Calculated properties

| Compound | Space group | System | Theory | Remark | Result | measured |
|---|---|---|---|---|---|---|
| Sn<sub>2</sub>SbAuS<sub>5</sub> | P3m1, trigonal | - | GGA-PBEsol | doubtful: it includes the strain energy of another functional's geometry | ΔE<sub>f</sub> -0.2 eV atom⁻¹ | - |
| Si3Ge3N8 | R3 | - | HSE | - | calculated direct band gap 4.606 eV | - |
| YGaAl<sub>2</sub>O<sub>6</sub> | R32, rhombohedral | ordered R32 structure with 0% unlike-atom pairs | GGA-PBE | - | calculated energy gap 3.7 eV | - |
| Sr2ZrSnO6 | P4/m | - | MACE-MPA-0 (machine-learned potential) | - | volume 14 Å^3/atom | - |
| AuCuSnBi | P3m1, trigonal | - | GGA-PBEsol | - | out-of-plane (c-axis) ρλ product 12.12 10⁻¹⁶ Ω m² | - |
| alpha-cristobalite SiO2 | P41212 | - | BKS (force field) | - | volume 13 Å^3/atom | volume 14.35 Å³/atom (diffraction) |
| ordered Ti<sub>0.5</sub>Hf<sub>0.5</sub>C | P3m1, trigonal | - | SevenNet-l3i5 (machine-learned potential) | - | lowest ω<sub>opt</sub>(Γ) (< 0 if imaginary) 207.3 cm-1 | - |
| TiSn3S8 | R-3m | +3% uniaxial strain along [11-20], other dimensions held | GGA-PBEsol | - | calculated direct band gap 0.437 eV | - |
| ordered Sn<sub>0.5</sub>Si<sub>0.5</sub>O<sub>2</sub> | Cmmm, orthorhombic | -1% (001) biaxial strain | PET-MAD-S 1.6 (machine-learned potential) | - | lowest ω<sub>opt</sub>(Γ) (< 0 if imaginary) 148.4 cm-1 | - |
| ordered SrZr<sub>0.5</sub>Ti<sub>0.5</sub>O<sub>3</sub> | Amm2, orthorhombic | initial space group Cm | MACE-MPA-0 (machine-learned potential) | - | total-energy difference E − E_Amm2 0.00 meV/atom | - |
| ordered ZnSe<sub>0.5</sub>Te<sub>0.5</sub> | P-4m2, tetragonal | +1% (100) biaxial strain | RPBE | - | volume 28 Å^3/atom | - |
| cobalt blue (CoAl<sub>2</sub>O<sub>4</sub>) | - | [110] axis strained uniaxially by -3.6% | PET-OMat-S (machine-learned potential) | - | volume 10 Å^3/atom | - |
| monoclinic InSe | C2/m | - | SevenNet-0+D3(BJ) (machine-learned potential) | without LO-TO splitting | maximum zone-center phonon frequency (no LO-TO splitting) 219 cm-1 | InSe (gamma (layered), R3m): highest zone-centre phonon 227 cm⁻¹ (Raman) |
| cubic BaZrO<sub>3</sub> | Pm-3m, cubic | initial space group P4mm | GGA-PBE | doubtful: it includes the strain energy of another functional's geometry | ΔE<sub>f</sub> -3.3 eV atom⁻¹ | formation enthalpy -423.2 kcal/mol (298 K) |
| alpha-Ge<sub>3</sub>N<sub>4</sub> | - | - | HSE | - | calculated energy gap 3.8 eV | - |
| Ba2LaSbO6 | R-3 | - | MACE-MPA-0 (machine-learned potential) | - | ΔE<sub>f</sub> -2.8 eV atom⁻¹ | - |
| NaMn<sub>2</sub>InTe<sub>4</sub> | I-42m, tetragonal | +4.5% uniaxial deformation along [110], cell otherwise fixed | GGA-PBE | - | ⟨d<sub>NN</sub>⟩ 2.820 Å; shortest bond length from Na to its first coordination sphere 3.101 Å; longest Na bond length in the first coordination shell 3.108 Å | - |
| Co<sub>2</sub>Ni<sub>3</sub>Si<sub>10</sub> | I4/mmm, tetragonal | - | GFN1-xTB (tight binding) | without LO-TO splitting | maximum zone-center phonon frequency (no LO-TO splitting) 352 cm-1 | - |
| ST12 Ge | - | [110] axis strained uniaxially by +1.2% | GGA-PBE | without LO-TO splitting | maximum zone-center phonon frequency (no LO-TO splitting) 268 cm-1 | unstrained Ge (diamond, Fd-3m): highest zone-centre phonon 300.6 cm⁻¹ (Raman) |
| LiAg<sub>3</sub>O<sub>2</sub> | Pn-3m, cubic | - | PBEsol+D3(BJ) | doubtful: it includes the strain energy of another functional's geometry | ΔE<sub>f</sub> -0.1 eV atom⁻¹ | - |
| HfPtS<sub>4</sub> | P2/m, monoclinic | - | GGA-PBE | doubtful | hole conductivity effective mass (directional harmonic mean) 0.610 m₀ | - |
| Li2HgGeO4 | C2221 | - | SevenNet-0+D3(BJ) (machine-learned potential) | - | B<sub>0</sub> 69 GPa | - |
| Ta2Si4C5 | R-3m | - | rev-vdW-DF2 | - | N(E) within ~0.4 eV of E<sub>F</sub> 0.181 states/eV per atom | - |
| CdBe3S2Te2 | Cmm2 | - | GGA-PBEsol | - | volume 21 Å^3/atom | - |